Relaxed structures from a DFT study of Sr on Si's site in ZrSiO4 (I41/amd)

They can include metastable forms and reference structures, such as a clean host or a free molecule. Learned potentials proposed many of the starting structures, and made any amorphous part.

A periodic cell (O168Si41SrZr42, charge +4, atomic moments summing to 1.6 μB), relaxed in r2SCAN:
252
Lattice="-13.2452 0 5.988 -6.6226 -13.2452 0 3.3113 3.3113 14.9701" pbc="T T T"
O -4.573 -8.233 0.357
Si -3.318 -4.949 0.749
O -6.645 -12.773 1.048
O -3.339 -6.17 1.831
O -3.301 -3.733 1.823
O -9.911 -12.788 1.856
Sr -5.904 -10.845 2.237
Si -6.621 -4.761 2.302
Zr -3.314 -1.651 2.253
O -7.827 -8.288 2.637
O -1.208 -1.634 2.642
O -5.445 -8.359 2.666
O -5.394 -1.6 2.691
O -12.053 -11.555 3.313
O -7.842 -4.887 3.346
O -5.398 -4.879 3.346
O -7.801 -11.61 3.438
Zr -10.017 -11.591 3.753
Si -6.662 -8.272 3.779
Zr -9.946 -4.955 3.75
Zr -3.306 -4.946 3.76
Si -6.624 -1.622 3.753
O -3.342 -7.084 4.145
O -9.916 -9.506 4.158
O -9.911 -7.069 4.157
O -9.937 -2.864 4.177
O -3.294 -2.857 4.165
O -3.291 -0.416 4.187
O -6.685 -9.611 4.692
O -13.274 -9.511 4.813
O -13.256 -7.087 4.816
O -6.629 -7.073 4.831
O -6.624 -2.848 4.826
O -6.639 -0.41 4.827
O -0.11 -0.414 4.829
Zr -13.278 -11.587 5.232
Si -9.922 -8.284 5.238
Zr -13.248 -5.026 5.238
Si -9.94 -1.643 5.243
Zr -6.627 -4.933 5.264
Si -3.303 -1.648 5.251
Zr -6.846 -11.639 5.437
O -15.384 -11.596 5.652
O -11.219 -11.583 5.673
O -8.835 -11.576 5.693
O -11.158 -4.991 5.662
O -8.715 -4.976 5.672
O -4.534 -4.968 5.663
O -2.099 -4.965 5.658
O -17.911 -11.655 5.78
O -15.37 -8.307 6.329
O -11.147 -8.286 6.301
O -8.697 -8.295 6.307
O -4.561 -8.325 6.272
O -4.529 -1.653 6.312
O -2.091 -1.661 6.332
O -11.163 -1.641 6.323
O -8.726 -1.629 6.326
Si -16.581 -11.63 6.702
Zr -13.23 -8.286 6.723
Si -9.94 -4.986 6.735
Si -3.315 -4.966 6.734
Zr -13.247 -1.755 6.732
Zr -6.612 -1.655 6.742
Si -10.033 -11.586 6.779
Zr -6.634 -8.246 6.789
O -13.195 -10.368 7.149
O -6.72 -10.357 7.217
O -13.258 -6.216 7.165
O -6.617 -6.18 7.173
O -13.238 -3.78 7.177
O -6.621 -3.746 7.164
O -6.574 0.437 7.157
O -0.031 0.433 7.219
O -16.662 -10.411 7.81
O -9.956 -10.363 7.83
O -9.936 -6.198 7.812
O -3.323 -6.195 7.796
O -9.953 -3.759 7.803
O -3.316 -3.756 7.817
O -3.328 0.431 7.822
O -9.962 0.451 7.843
Si -13.065 -11.587 8.196
Zr -9.935 -8.277 8.245
Zr -3.31 -8.272 8.199
Zr -16.503 -8.217 8.229
Si -13.249 -5.003 8.244
Si -6.623 -4.958 8.248
Zr -9.92 -1.71 8.242
Zr -3.308 -1.661 8.243
Si 0.004 1.665 8.286
O -14.458 -8.305 8.651
O -12.023 -8.284 8.651
O -5.407 -8.273 8.654
O -7.84 -8.245 8.667
O -7.829 -1.652 8.651
O -5.394 -1.652 8.661
O -1.215 -1.676 8.666
O -12.023 -1.569 8.674
O -14.269 -11.571 9.282
O -11.91 -11.592 9.314
O -14.473 -4.987 9.307
O -12.03 -4.989 9.31
O -7.847 -4.958 9.311
O -5.406 -4.967 9.323
O 1.249 1.67 9.304
O -1.197 1.64 9.355
Zr -16.179 -11.635 9.634
Si -13.234 -8.289 9.73
Si -6.621 -8.271 9.743
Zr -9.94 -4.982 9.732
Zr -3.318 -4.97 9.712
Si -6.612 -1.65 9.733
Si 0.007 -1.664 9.736
Si -13.259 -1.628 9.734
Zr -3.244 1.657 9.76
O -16.52 -9.537 10.115
O -3.302 -7.067 10.136
O -9.947 -2.879 10.147
O -9.797 -0.443 10.146
O -9.91 -9.494 10.167
O -9.941 -7.058 10.156
O -3.318 -2.889 10.174
O -3.288 -0.437 10.165
O -18.174 -11.741 10.397
O -13.235 -9.515 10.795
O -6.631 -9.501 10.801
O -13.256 -7.069 10.797
O -6.62 -7.057 10.823
O -13.241 -2.862 10.791
O -6.615 -2.867 10.807
O -6.613 -0.421 10.8
O 0.013 -0.445 10.811
Si -16.567 -8.315 11.202
Si -9.938 -8.272 11.232
Si -3.311 -8.319 11.153
Zr -13.246 -4.971 11.22
Zr -6.639 -4.961 11.235
Si -9.914 -1.659 11.222
Si -3.304 -1.656 11.23
Zr 0.026 1.645 11.249
Zr -6.503 1.656 11.259
O -15.346 -11.623 11.603
O -11.16 -4.966 11.644
O -8.716 -4.975 11.653
O -4.54 -4.991 11.693
O -2.094 -4.967 11.661
O -4.483 1.681 11.671
O -2.052 1.677 11.675
O -17.92 -11.299 11.79
O -4.539 -8.338 12.229
O -15.355 -8.292 12.28
O -11.157 -8.272 12.301
O -8.718 -8.254 12.309
O -8.713 -1.682 12.312
O -2.095 -1.659 12.318
O -11.162 -1.605 12.262
O -4.52 -1.636 12.313
Zr -13.246 -8.272 12.712
Zr -6.66 -8.281 12.717
Si -9.943 -4.962 12.715
Si -3.305 -4.904 12.705
Zr -13.25 -1.696 12.74
Zr -6.625 -1.659 12.726
Zr 0.009 -1.664 12.728
Si -9.864 1.654 12.728
Si -3.263 1.71 12.739
O -13.238 -10.374 13.135
O -6.603 -10.374 13.14
O -13.26 -6.189 13.139
O -13.251 -3.757 13.142
O -6.648 -3.745 13.136
O -6.596 0.445 13.142
O -6.569 -6.193 13.19
O 0.01 0.43 13.166
O -3.025 -6.343 13.637
O -9.948 0.423 13.748
O -16.547 -10.374 13.758
O -9.907 -10.322 13.805
O -9.939 -6.172 13.795
O -3.334 -3.763 13.836
O -9.95 -3.742 13.785
O -3.287 0.49 13.802
Zr -3.37 -8.514 14.017
Zr -9.938 -8.24 14.224
Si -13.258 -4.977 14.219
Si -6.625 -4.943 14.228
Zr -9.931 -1.677 14.217
Zr -3.307 -1.527 14.196
Si -6.605 1.662 14.222
Si 0.011 1.661 14.225
O -5.38 -8.386 14.633
O -14.472 -8.284 14.627
O -12.03 -8.262 14.634
O -12.025 -1.67 14.638
O -7.832 -1.65 14.646
O -7.825 -8.261 14.662
O -5.384 -1.643 14.653
O -1.235 -1.64 14.657
O -3.459 -6.572 15.034
O -14.476 -4.974 15.295
O -12.039 -4.97 15.29
O -7.847 -4.973 15.301
O -5.411 -4.821 15.306
O -7.839 1.651 15.271
O -5.39 1.677 15.293
O -1.201 1.691 15.306
O 1.24 1.667 15.29
Si -13.252 -8.277 15.698
Si -6.593 -8.285 15.719
Zr -9.954 -4.957 15.703
Si -6.614 -1.643 15.721
Zr -9.916 1.624 15.709
Zr -3.301 1.747 15.727
Zr -3.357 -4.571 15.811
O -16.565 -9.528 16.076
O -9.942 -9.45 16.145
O -9.95 -7.027 16.141
O -9.932 -2.89 16.135
O -9.933 -0.459 16.124
O -3.298 -2.659 16.182
O -3.309 -0.294 16.158
O -13.234 -9.497 16.773
O -13.266 -7.066 16.788
O -6.528 -7.049 16.777
O -13.246 -2.884 16.799
O -6.611 -2.858 16.805
O -6.609 -0.424 16.793
Si -9.96 -8.237 17.211
Zr -13.241 -4.964 17.211
Zr -6.675 -4.945 17.209
Si -9.933 -1.674 17.209
Zr -6.606 1.653 17.21
O -11.173 -4.979 17.64
O -8.728 -4.981 17.645
O -11.134 1.586 17.623
O -8.697 1.587 17.611
O -4.531 1.699 17.653
O -15.338 -8.398 18.22
O -11.178 -8.259 18.282
O -11.152 -1.683 18.284
O -8.713 -1.678 18.28
Zr -13.247 -8.286 18.655
Si -9.955 -4.986 18.707
Si -9.911 1.52 18.674
O -13.263 -3.766 19.144
O -6.65 2.895 19.144
O -13.302 -6.218 19.171
O -9.917 2.736 19.744
O -9.921 0.346 19.784
Si -13.286 -4.976 20.223
O -12.031 -1.674 20.64

A periodic cell (O168Si41SrZr42, charge -1, atomic moments summing to 0.9 μB), relaxed in r2SCAN:
252
Lattice="-13.2452 0 5.988 -6.6226 -13.2452 0 3.3113 3.3113 14.9701" pbc="T T T"
O -4.546 -8.29 0.31
Si -3.321 -4.964 0.751
O -6.641 -12.809 0.942
O -9.921 -12.809 1.826
O -3.334 -6.196 1.816
O -3.318 -3.75 1.826
Sr -6.021 -10.995 2.244
Si -6.629 -4.929 2.246
Zr -3.291 -1.637 2.247
O -5.443 -8.389 2.609
O -7.861 -8.253 2.657
O -5.395 -1.646 2.675
O -1.22 -1.644 2.669
O -12.028 -11.578 3.33
O -7.843 -4.954 3.32
O -5.406 -4.957 3.312
O -7.84 -11.605 3.55
Si -6.642 -8.273 3.723
Zr -9.943 -4.97 3.746
Zr -3.313 -4.963 3.739
Si -6.612 -1.65 3.749
Zr -9.793 -11.597 3.776
O -9.936 -9.492 4.162
O -9.938 -7.054 4.175
O -3.349 -7.077 4.155
O -9.932 -2.872 4.166
O -3.308 -2.888 4.175
O -3.31 -0.452 4.184
O -13.256 -9.488 4.822
O -6.565 -9.523 4.765
O -13.25 -7.055 4.825
O -6.604 -7.063 4.795
O -6.614 -2.877 4.812
O -6.627 -0.437 4.826
O -0.105 -0.526 4.916
Zr -13.221 -11.586 5.226
Si -9.934 -8.282 5.236
Zr -6.627 -4.965 5.235
Si -9.936 -1.657 5.246
Si -3.315 -1.669 5.249
Zr -6.673 -11.666 5.296
Zr -13.249 -4.947 5.266
O -15.335 -11.569 5.682
O -11.175 -11.583 5.693
O -17.798 -11.53 5.718
O -11.151 -4.972 5.666
O -8.714 -4.968 5.665
O -4.536 -4.975 5.656
O -2.096 -4.982 5.658
O -8.735 -11.607 5.79
O -15.356 -8.31 6.325
O -11.15 -8.282 6.318
O -8.707 -8.293 6.302
O -4.529 -8.287 6.329
O -11.146 -1.659 6.32
O -8.71 -1.665 6.31
O -4.54 -1.664 6.316
O -2.113 -1.692 6.344
Zr -13.243 -8.28 6.733
Zr -6.619 -8.302 6.729
Si -9.934 -4.969 6.737
Si -3.317 -4.974 6.725
Zr -6.626 -1.657 6.74
Zr -13.251 -1.515 6.71
Si -16.543 -11.608 6.754
Si -9.986 -11.592 6.785
O -6.635 -6.202 7.146
O -6.629 -3.759 7.149
O -13.236 -10.367 7.172
O -6.647 -10.366 7.182
O -13.257 -6.2 7.17
O -13.245 -3.748 7.161
O -6.61 0.432 7.17
O -0.006 0.408 7.212
O -9.934 -6.193 7.804
O -3.314 -6.192 7.796
O -9.935 -3.754 7.813
O -3.325 -3.756 7.8
O -9.909 0.419 7.823
O -16.662 -10.411 7.872
O -9.972 -10.367 7.851
O -3.358 0.431 7.851
Si -13.212 -11.592 8.234
Zr -16.557 -8.277 8.234
Zr -9.936 -8.282 8.237
Zr -3.309 -8.277 8.247
Si -13.252 -4.96 8.225
Si -6.636 -4.981 8.218
Zr -9.944 -1.66 8.246
Zr -3.318 -1.654 8.237
Si 0.006 1.655 8.245
O -7.838 -1.675 8.646
O -14.479 -8.301 8.663
O -12.032 -8.282 8.66
O -7.848 -8.277 8.651
O -5.405 -8.282 8.659
O -5.405 -1.655 8.661
O -1.223 -1.675 8.668
O -12.012 -1.612 8.699
O -14.416 -11.593 9.319
O -12.003 -11.591 9.32
O -14.475 -4.987 9.3
O -12.033 -4.989 9.303
O -7.852 -4.975 9.296
O -5.414 -4.98 9.281
O -1.214 1.653 9.318
O 1.237 1.668 9.299
Si -13.252 -8.291 9.729
Si -6.63 -8.28 9.725
Zr -9.947 -4.976 9.726
Zr -3.317 -4.953 9.693
Si -13.257 -1.658 9.739
Si -6.628 -1.656 9.727
Si 0.003 -1.661 9.731
Zr -3.296 1.658 9.746
O -18.416 -12.124 9.787
Zr -16.446 -11.639 9.877
O -3.302 -7.046 10.149
O -3.322 -2.858 10.138
O -16.568 -9.513 10.17
O -9.933 -9.496 10.17
O -9.944 -7.062 10.152
O -9.945 -2.906 10.171
O -9.771 -0.484 10.196
O -3.305 -0.425 10.165
O -13.244 -9.508 10.805
O -6.638 -9.502 10.793
O -13.259 -7.073 10.8
O -6.638 -7.057 10.791
O -13.242 -2.916 10.779
O -6.63 -2.876 10.793
O -6.625 -0.439 10.806
O 0.002 -0.439 10.799
Si -16.567 -8.287 11.232
Si -9.945 -8.273 11.233
Si -3.31 -8.27 11.22
Zr -13.248 -4.979 11.214
Zr -6.635 -4.968 11.208
Si -3.31 -1.648 11.224
Zr -6.575 1.651 11.238
Zr 0.007 1.65 11.221
Si -9.908 -1.697 11.252
O -8.725 -4.981 11.649
O -4.542 -4.903 11.592
O -2.085 -4.872 11.575
O -15.282 -11.601 11.716
O -11.162 -4.983 11.651
O -4.513 1.666 11.664
O -2.082 1.659 11.657
O -17.747 -11.519 11.825
O -15.339 -8.279 12.295
O -11.167 -8.276 12.3
O -8.729 -8.266 12.306
O -4.557 -8.273 12.253
O -8.704 -1.707 12.339
O -11.144 -1.648 12.303
O -4.531 -1.638 12.294
O -2.089 -1.645 12.294
Si -3.305 -4.904 12.635
Zr -13.249 -8.285 12.727
Zr -6.647 -8.287 12.717
Si -9.944 -4.975 12.723
Zr -13.253 -1.682 12.732
Zr -6.621 -1.658 12.726
Zr 0.005 -1.658 12.724
Si -3.292 1.676 12.733
Si -9.873 1.66 12.806
O -6.646 -10.393 13.118
O -13.239 -6.201 13.143
O -6.616 -6.178 13.145
O -13.239 -3.766 13.137
O -6.673 -3.741 13.111
O -0.003 0.424 13.148
O -13.219 -10.373 13.158
O -6.592 0.432 13.16
O -3.239 -6.152 13.622
O -3.321 -3.692 13.73
O -9.926 -10.352 13.8
O -9.949 -6.191 13.797
O -9.948 -3.757 13.797
O -9.866 0.424 13.849
O -3.303 0.455 13.798
O -16.459 -10.363 13.861
Zr -9.94 -8.268 14.237
Zr -3.384 -8.323 14.167
Si -13.242 -4.981 14.211
Si -6.664 -4.944 14.199
Zr -9.93 -1.67 14.24
Zr -3.311 -1.604 14.213
Si -6.597 1.654 14.231
Si -0.005 1.652 14.214
O -5.491 -8.382 14.548
O -14.464 -8.277 14.648
O -5.399 -1.659 14.646
O -1.228 -1.647 14.647
O -12.031 -8.28 14.652
O -7.878 -8.27 14.67
O -12.021 -1.672 14.652
O -7.834 -1.664 14.658
O -14.467 -4.974 15.267
O -12.03 -4.974 15.292
O -7.873 -4.979 15.281
O -5.452 -4.805 15.254
O -7.811 1.65 15.306
O -5.38 1.662 15.302
O -1.224 1.663 15.288
O 1.208 1.652 15.282
Zr -3.362 -4.86 15.568
Si -13.249 -8.281 15.725
Si -6.622 -8.289 15.713
O -3.84 -6.826 15.666
Zr -9.942 -4.975 15.723
Si -6.615 -1.659 15.727
Zr -9.912 1.644 15.736
Zr -3.297 1.687 15.732
O -3.314 -2.821 16.13
O -3.316 -0.397 16.149
O -16.555 -9.497 16.151
O -9.945 -9.485 16.156
O -9.955 -7.053 16.154
O -9.933 -2.889 16.151
O -9.933 -0.459 16.151
O -13.245 -9.499 16.797
O -13.255 -7.057 16.79
O -6.578 -7.045 16.754
O -13.237 -2.878 16.794
O -6.636 -2.868 16.808
O -6.603 -0.434 16.792
Si -9.93 -8.268 17.237
Zr -13.243 -4.965 17.201
Zr -6.626 -4.977 17.207
Si -9.935 -1.671 17.228
Zr -6.609 1.656 17.22
O -11.156 -4.96 17.645
O -8.718 -4.965 17.643
O -11.153 1.594 17.607
O -8.704 1.602 17.612
O -4.524 1.668 17.652
O -15.331 -8.289 18.27
O -11.169 -8.274 18.294
O -11.158 -1.668 18.293
O -8.714 -1.663 18.294
Zr -13.26 -8.271 18.723
Si -9.936 -4.959 18.718
Si -9.932 1.597 18.675
O -13.253 -6.18 19.119
O -13.25 -3.748 19.143
O -6.634 2.883 19.151
O -9.947 2.854 19.66
O -9.931 0.411 19.769
Si -13.254 -4.975 20.205
O -12.038 -1.668 20.638

A periodic cell (O168Si41SrZr42, charge +1, atomic moments summing to 0.9 μB), relaxed in r2SCAN:
252
Lattice="-13.2452 0 5.988 -6.6226 -13.2452 0 3.3113 3.3113 14.9701" pbc="T T T"
O -4.525 -8.17 0.301
O -6.388 -10.153 0.691
Si -3.315 -4.978 0.74
O -6.634 -12.841 0.954
O -9.885 -12.77 1.843
O -3.31 -6.186 1.825
O -3.314 -3.752 1.811
Zr -3.302 -1.697 2.241
Si -6.622 -4.893 2.257
Sr -7.367 -11.264 2.392
O -7.828 -8.454 2.654
O -5.417 -8.262 2.652
O -5.406 -1.626 2.653
O -1.231 -1.524 2.713
O -12.246 -11.584 3.285
O -7.842 -4.931 3.323
O -5.401 -4.929 3.319
O -5.409 -11.586 3.569
Zr -10.331 -11.616 3.651
Si -6.614 -8.296 3.75
Zr -9.937 -4.958 3.747
Zr -3.304 -4.976 3.739
Si -6.618 -1.638 3.739
O -9.906 -7.095 4.142
O -3.47 -0.442 4.139
O -9.995 -9.544 4.152
O -3.327 -7.062 4.158
O -9.92 -2.883 4.162
O -3.297 -2.873 4.155
O -8.383 -11.763 4.559
O -13.258 -9.521 4.803
O -6.625 -9.523 4.817
O -13.245 -7.079 4.811
O -6.651 -7.06 4.791
O -6.61 -2.858 4.81
O -6.63 -0.412 4.808
O 0.083 -0.442 4.873
Si -9.941 -8.312 5.225
Zr -6.624 -4.954 5.233
Si -9.925 -1.656 5.227
Si -3.339 -1.649 5.224
Zr -13.381 -11.588 5.282
Zr -13.249 -4.974 5.254
Zr -6.324 -11.601 5.399
O -17.775 -11.663 5.594
O -11.132 -11.612 5.631
O -15.377 -11.583 5.705
O -11.149 -4.982 5.656
O -8.714 -4.969 5.658
O -4.534 -4.97 5.656
O -2.096 -4.969 5.652
O -8.562 -11.238 5.915
O -15.338 -8.299 6.3
O -11.158 -8.286 6.298
O -8.722 -8.302 6.299
O -4.541 -8.284 6.305
O -11.139 -1.664 6.297
O -4.539 -1.673 6.316
O -8.706 -1.64 6.302
O -2.099 -1.6 6.274
Si -16.634 -11.601 6.744
Zr -13.252 -8.273 6.731
Zr -6.631 -8.269 6.741
Si -9.933 -4.96 6.731
Si -3.312 -4.968 6.725
Zr -6.632 -1.658 6.739
Zr -13.225 -1.574 6.699
Si -10.003 -11.562 6.776
O -6.63 -6.186 7.145
O -6.628 -3.749 7.149
O -13.236 -10.376 7.151
O -6.469 -10.342 7.239
O -13.249 -6.192 7.161
O -13.265 -3.743 7.162
O -6.626 0.444 7.154
O 0.057 0.433 7.219
O -16.66 -10.363 7.787
O -9.98 -10.354 7.826
O -9.933 -6.182 7.8
O -3.314 -6.183 7.799
O -9.933 -3.743 7.803
O -3.307 -3.743 7.791
O -9.983 0.437 7.821
O -3.301 0.438 7.779
Si -13.256 -11.587 8.241
Zr -16.556 -8.286 8.22
Zr -3.325 -8.277 8.228
Zr -9.946 -8.249 8.23
Si -13.25 -4.957 8.224
Si -6.629 -4.968 8.223
Zr -3.311 -1.663 8.219
Zr -9.944 -1.646 8.23
Si 0.047 1.664 8.28
O -14.471 -8.287 8.647
O -12.031 -8.271 8.646
O -7.85 -8.282 8.644
O -1.219 -1.655 8.637
O -5.411 -8.239 8.659
O -7.842 -1.655 8.652
O -5.402 -1.65 8.65
O -12.024 -1.647 8.651
O -14.472 -11.576 9.295
O -12.011 -11.596 9.288
O -14.468 -4.968 9.301
O -12.029 -4.969 9.298
O -7.847 -4.968 9.295
O -5.408 -4.966 9.291
O 1.254 1.633 9.348
O -1.209 1.678 9.299
Zr -16.636 -11.597 9.745
Zr -9.92 -11.583 9.747
Si -13.251 -8.275 9.72
Si -6.634 -8.274 9.723
Zr -9.943 -4.952 9.721
Zr -3.316 -4.966 9.71
Si -6.622 -1.653 9.724
Si -0.003 -1.656 9.718
Si -13.225 -1.621 9.739
O -16.563 -9.498 10.15
O -9.938 -9.489 10.149
O -3.334 -7.056 10.149
O -9.941 -7.049 10.143
O -3.313 -2.869 10.137
O -3.301 -0.429 10.138
O -9.937 -2.874 10.155
O -9.919 -0.439 10.168
O -13.234 -9.492 10.793
O -6.635 -9.499 10.789
O -13.258 -7.055 10.791
O -6.647 -7.056 10.798
O -13.254 -2.869 10.785
O -6.622 -2.875 10.795
O -6.609 -0.437 10.797
O -0.011 -0.438 10.795
Zr -13.216 -11.588 11.205
Si -16.566 -8.281 11.218
Si -9.943 -8.267 11.214
Si -3.36 -8.291 11.2
Zr -13.248 -4.962 11.21
Zr -6.634 -4.959 11.214
Si -9.924 -1.658 11.233
Si -3.306 -1.65 11.211
Zr 0.023 1.65 11.235
O -11.157 -4.96 11.645
O -8.717 -4.962 11.641
O -4.542 -4.94 11.63
O -2.1 -4.939 11.632
O -4.504 1.663 11.638
O -2.072 1.668 11.645
O -15.234 -11.589 11.669
O -17.615 -11.615 11.782
O -15.348 -8.277 12.288
O -11.164 -8.266 12.288
O -8.727 -8.27 12.289
O -4.579 -8.315 12.267
O -11.134 -1.661 12.32
O -8.701 -1.664 12.302
O -4.521 -1.647 12.29
O -2.092 -1.649 12.29
Zr -13.266 -8.277 12.709
Zr -6.64 -8.272 12.695
Si -9.936 -4.963 12.711
Si -3.322 -4.946 12.694
Zr -13.236 -1.668 12.719
Zr -6.618 -1.65 12.716
Zr 0.006 -1.656 12.713
Si -3.291 1.673 12.713
Si -9.752 1.647 12.796
O -13.209 -10.362 13.145
O -6.604 -10.36 13.15
O -13.251 -6.184 13.133
O -6.631 -6.189 13.146
O -13.253 -3.747 13.132
O -6.62 -3.748 13.144
O -6.581 0.432 13.147
O -0.004 0.439 13.151
O -3.379 -6.249 13.671
O -16.456 -10.369 13.834
O -9.925 -10.354 13.782
O -9.935 -6.185 13.781
O -9.925 -3.754 13.795
O -3.314 -3.74 13.785
O -9.819 0.421 13.846
O -3.291 0.455 13.785
Zr -3.304 -8.411 14.162
Zr -9.986 -8.268 14.188
Si -13.255 -4.967 14.206
Si -6.62 -4.966 14.215
Zr -9.921 -1.669 14.232
Zr -3.307 -1.608 14.2
Si -6.588 1.658 14.21
Si 0.01 1.661 14.22
O -14.492 -8.267 14.626
O -12.058 -8.263 14.631
O -12.018 -1.669 14.647
O -7.825 -1.676 14.646
O -5.384 -1.651 14.641
O -1.229 -1.658 14.643
O -7.897 -8.289 14.653
O -5.418 -8.241 14.661
O -14.474 -4.961 15.277
O -12.035 -4.962 15.279
O -7.837 -4.988 15.298
O -5.402 -4.953 15.296
O 1.217 1.645 15.302
O -7.802 1.652 15.288
O -5.375 1.654 15.288
O -1.211 1.694 15.294
Si -13.284 -8.272 15.703
Si -6.666 -8.282 15.672
Zr -9.953 -4.962 15.699
Zr -3.291 -4.807 15.689
Si -6.605 -1.652 15.712
Zr -9.895 1.634 15.733
Zr -3.306 1.678 15.712
O -16.592 -9.51 16.126
O -10.035 -9.486 16.124
O -10.031 -7.048 16.121
O -9.926 -2.899 16.145
O -9.925 -0.468 16.144
O -3.302 -0.387 16.137
O -3.33 -2.801 16.16
O -13.273 -9.499 16.764
O -13.291 -7.051 16.773
O -6.6 -7.09 16.804
O -13.256 -2.874 16.779
O -6.594 -2.878 16.787
O -6.608 -0.443 16.79
Si -10.145 -8.266 17.167
Zr -13.254 -4.963 17.201
Zr -6.647 -4.93 17.204
Si -9.929 -1.68 17.22
Zr -6.605 1.655 17.201
O -11.161 -4.977 17.631
O -8.721 -4.999 17.631
O -11.145 1.58 17.622
O -8.695 1.587 17.601
O -4.524 1.666 17.639
O -15.371 -8.319 18.236
O -11.291 -8.268 18.291
O -11.153 -1.675 18.284
O -8.704 -1.692 18.283
Zr -13.331 -8.284 18.702
Si -9.946 -4.982 18.706
Si -9.915 1.56 18.668
O -13.286 -6.184 19.135
O -13.223 -3.743 19.11
O -6.62 2.864 19.11
O -9.922 2.808 19.67
O -9.914 0.381 19.767
Si -13.244 -4.952 20.192
O -12.035 -1.671 20.626
